gamma′-TiCo3 (+0.75% biaxial strain parallel to (001)) was studied in MACE-MPA-0 (machine-learned potential), where its min. optical phonon freq. at Γ (imag. as negative) equals 151.4 cm-1. intermetallic Zr2TiPt (space group P4/mmm, No. 123) (with the lattice vectors of Zr2TiNi) was studied in LDA, where its min. optical phonon freq. at Γ (imag. as negative) equals 121.8 cm-1. Within r2SCAN, perovskite BiInO3 (space group Pna2_1, No. 33) (-1.2% biaxial strain parallel to (001)) is found to have a min. optical phonon freq. at Γ (imag. as negative) of 64.06 cm-1, a relative permittivity ε_r (electronic contribution, averaged over directions) of 5.391 and a n_∞ (orientational average) of 2.322. intermetallic NaSrHgBi (space group F-43m, No. 216) was studied in PBEsol, where its min. optical phonon freq. at Γ (imag. as negative) equals 43.66 cm-1. lanthanum copper oxide (LaCuO3) (space group Ama2, No. 40) was studied in revPBE0, where its min. optical phonon freq. at Γ (imag. as negative) equals 108.5 cm-1. Hg3STe2 (space group C2, No. 5) was studied in MACE-MPA-0 (machine-learned potential), where its min. optical phonon freq. at Γ (imag. as negative) equals 30.27 cm-1. Within HSE06, Sc2Sn (space group I4/mmm) is found to have a min. optical phonon freq. at Γ (imag. as negative) of 137.0 cm-1. Within PBEsol, CsLuSeTe (space group R3m, No. 160) is found to have a min. optical phonon freq. at Γ (imag. as negative) of 52.15 cm-1, a relative permittivity ε_r (electronic contribution, averaged over directions) of 6.685, a n_∞ (orientational average) of 2.586 and a n_e − n_o of -0.310. intermetallic W4Cu (space group I4/m, No. 87) was studied in PBEsol, where its min. optical phonon freq. at Γ (imag. as negative) equals 130.3 cm-1, its phonon resistivity ρ_ph perpendicular to c at room temperature equals 40.42 μΩ-cm, its phonon-induced electrical resistivity in the c direction at room temperature equals 24.30 μΩ-cm, its electron-phonon mass enhancement parameter λ equals 0.776 and its electronic mean free path ℓ at room temperature equals 3.210 nm. Na2InGaH4 (space group Amm2) (+0.8% uniaxial strain along [001]) was studied in PBEsol, where its min. optical phonon freq. at Γ (imag. as negative) equals -32.47 cm-1. intermetallic MnFe2Pt3 (space group P2/m, No. 10) was studied in PBEsol (remark: not the ground state), where its min. optical phonon freq. at Γ (imag. as negative) equals 54.62 cm-1. Within PBEsol, Ag2ZnGeTe4 (space group I-42m, No. 121) is found to have a min. optical phonon freq. at Γ (imag. as negative) of 33.58 cm-1. Within MACE-MPA-0 (machine-learned potential), TiNb5W2Al4 (space group I4mm) (remark: doubtful: the cells may differ in a second way, such as a distortion that only some of them made, so their differences needn't come from the stated change) is found to have a min. optical phonon freq. at Γ (imag. as negative) of -96.27 cm-1. Within MACE-MPA-0 (machine-learned potential), cobalt zinc germanide (Co2Zn2Ge) (space group P-3m1, No. 164) is found to have a min. optical phonon freq. at Γ (imag. as negative) of 114.3 cm-1. intermetallic PdAuAgIn (space group I-4m2, No. 119) (-3.6% biaxial strain parallel to (100), zero out-of-plane strain) was studied in PBEsol, where its min. optical phonon freq. at Γ (imag. as negative) equals 115.1 cm-1. chalcopyrite-type ZnSnP2 (-0.8% uniaxial deformation along [001]) was studied in HSE06, where its min. optical phonon freq. at Γ (imag. as negative) equals 86.31 cm-1. titanium zinc indium nitride (Ti4ZnInN2) (space group P-6m2, No. 187) was studied in r2SCAN, where its min. optical phonon freq. at Γ (imag. as negative) equals 78.58 cm-1. MgTiCu4 (space group F-43m) (on the lattice of MgHfCu4) was studied in r2SCAN, where its min. optical phonon freq. at Γ (imag. as negative) equals 97.91 cm-1. Within r2SCAN, calcium zirconium chloride (CaZrCl6) (space group Fm-3m, No. 225) is found to have a min. optical phonon freq. at Γ (imag. as negative) of -38.39 cm-1. Within rVV10, tantalum niobium tin sulfide (Ta2NbSnS8) (space group Pmm2, No. 25) is found to have a min. optical phonon freq. at Γ (imag. as negative) of -39.81 cm-1. Within LDA, 3R-GaSe is found to have a min. optical phonon freq. at Γ (imag. as negative) of 57.81 cm-1. Within PBEsol, CdMg2Se2Te (space group Cmc2_1, No. 36) is found to have a min. optical phonon freq. at Γ (imag. as negative) of 37.80 cm-1, a relative permittivity ε_r (electronic contribution, averaged over directions) of 5.857, a lattice thermal conductivity at room temperature, averaged over x, y and z of 3.807 W/m-K, an average κ_L at room temperature (isotopically pure) of 3.886 W/m-K and a n_∞ (orientational average) of 2.420. Within PET-OMat-S (machine-learned potential), intermetallic Zr2MoAu (space group Fm-3m, No. 225) is found to have a min. optical phonon freq. at Γ (imag. as negative) of 124.3 cm-1. Within r2SCAN, rhombohedral LaAlO3 (space group R-3c, No. 167) (-4.5% biaxial strain parallel to (0001)) is found to have a min. optical phonon freq. at Γ (imag. as negative) of 154.1 cm-1, a relative permittivity ε_r (electronic contribution, averaged over directions) of 4.463, a n_∞ (orientational average) of 2.113 and a n_e − n_o of -0.002. When unstrained LaAlO3 (R-3c) is measured, the refractive index is 2 (at 1240 nm, spectroscopic ellipsometry). When unstrained LaAlO3 (perovskite, R-3c) is measured, the electronic permittivity is 4.51 (single crystal, FTIR reflectivity with factorized TO-LO fit). Within rVV10, zirconium tin platinum sulfide (Zr2SnPtS8) (space group P3m1, No. 156) (with the lattice vectors of Ti2SnPtS8) is found to have a min. optical phonon freq. at Γ (imag. as negative) of 24.09 cm-1. Within r2SCAN, rubidium potassium cadmium antimonide (RbKCd2Sb2) (space group P-3m1, No. 164) is found to have a min. optical phonon freq. at Γ (imag. as negative) of 34.61 cm-1. Within PBEsol, Mg2HgZnS4 (space group P3m1) is found to have a min. optical phonon freq. at Γ (imag. as negative) of 29.21 cm-1. Within PBEsol, HfPb2GeO8 (space group Cmmm) is found to have a min. optical phonon freq. at Γ (imag. as negative) of 67.05 cm-1, a lattice thermal conductivity at room temperature, averaged over x, y and z of 8.477 W/m-K and an average κ_L at room temperature (isotopically pure) of 8.506 W/m-K. CuAu2Zn3 (space group P4/mmm) was studied in HSE06, where its min. optical phonon freq. at Γ (imag. as negative) equals 58.76 cm-1. cadmium zinc selenide (Cd3ZnSe4) (space group P-43m, No. 215) was studied in PBEsol, where its min. optical phonon freq. at Γ (imag. as negative) equals 40.85 cm-1, its lattice thermal conductivity at room temperature, averaged over x, y and z equals 6.075 W/m-K and its average κ_L at room temperature (isotopically pure) equals 6.206 W/m-K. barium cadmium hydride (Ba2CdH6) (space group P-3m1, No. 164) (with the lattice vectors of Ba2MgH6) was studied in PBEsol, where its min. optical phonon freq. at Γ (imag. as negative) equals 85.16 cm-1. Within r2SCAN, ThNF (space group R-3m) (+1.5% biaxial strain in the (0001) plane) is found to have a min. optical phonon freq. at Γ (imag. as negative) of 97.32 cm-1.